1. CrMnFeSi (space group F$\bar{4}$3m, No. 216): r2SCAN volume per atom 10.8 Å³/atom
2. YZrPt (space group Pnma, No. 62): r2SCAN volume per atom 22.9 Å³/atom
3. Cs2LiMnCl6 (space group C2/m): r2SCAN+U+rVV10 volume per atom 26.5 Å³/atom
4. FeVF$_6$ (space group R$\bar{3}$, No. 148): r2SCAN+U volume per atom 12.5 Å³/atom
5. EuIrAl4Si2 (space group P4/mmm): r2SCAN volume per atom 18.1 Å³/atom; vs lab value: volume = 18.18 Å³/atom (295 K, diffraction)
6. ScCo$_5$Ga$_7$ (space group Imm2, No. 44): r2SCAN volume per atom 13.6 Å³/atom
7. VCr$_2$Ru$_5$ (space group Fmm2, No. 42): r2SCAN volume per atom 13.3 Å³/atom
8. Fe$_3$Ni$_6$Ge (space group P2$_1$/m, No. 11): r2SCAN volume per atom 11.2 Å³/atom
9. Rb$_2$IF$_5$ (space group P$\bar{1}$, No. 2): r2SCAN volume per atom 22.1 Å³/atom
10. Hg$_2$Zn$_2$O$_2$(SO$_4$)$_2$·H$_2$O (space group Pbcm, No. 57): r2SCAN volume per atom 11.8 Å³/atom; vs lab value: volume = 11.77 Å³/atom (diffraction)
11. ordered Mg$_2$RhSn$_{0.5}$Ge$_{0.5}$ (space group P$\bar{6}$m2, No. 187): r2SCAN volume per atom 18.3 Å³/atom
12. ZrFeC (space group P$\bar{6}$2m, No. 189): r2SCAN volume per atom 11.6 Å³/atom
13. Nd$_5$Ge$_3$C (space group P6$_3$/mcm, No. 193): r2SCAN volume per atom 25.5 Å³/atom
14. KHo(SO$_4$)$_2$·H$_2$O (space group P2$_1$/c, No. 14): r2SCAN volume per atom 12.3 Å³/atom; vs lab value: volume = 12.44 Å³/atom (293 K, diffraction)
15. SrLa$_8$Ir$_4$ (space group C2/m, No. 12): r2SCAN volume per atom 35.9 Å³/atom
16. RbCd(NO$_2$)$_3$ (space group R3, No. 146): r2SCAN volume per atom 14.0 Å³/atom; vs lab value: volume = 14.11 Å³/atom (diffraction)
17. BaAu$_2$Al$_3$ (space group C2/m, No. 12): r2SCAN volume per atom 22.3 Å³/atom
18. Ti$_{12}$Al$_3$Ge (space group Pmmm, No. 47): r2SCAN volume per atom 16.6 Å³/atom
19. Sc$_2$Zr$_3$Sb$_3$ (space group P6$_3$/mcm, No. 193): r2SCAN volume per atom 22.3 Å³/atom
20. C$_{16}$H$_{18}$N$_2$O$_3$S (space group P$\bar{1}$, No. 2): r2SCAN+rVV10 volume per atom 9.1 Å³/atom
21. MnTa$_2$S$_5$ (space group Cmcm, No. 63): r2SCAN+rVV10 volume per atom 20.6 Å³/atom
22. Na$_3$Ca$_3$AlAs$_4$ (space group P6$_3$mc, No. 186): r2SCAN+rVV10 volume per atom 24.7 Å³/atom; vs lab value: volume = 25.07 Å³/atom (diffraction)
23. Mg$_4$Pd$_2$Ga$_3$ (space group C2/m, No. 12): r2SCAN volume per atom 17.8 Å³/atom
24. Ca$_2$Zn$_4$AlSi$_3$ (space group P$\bar{4}$m2, No. 115): r2SCAN volume per atom 18.0 Å³/atom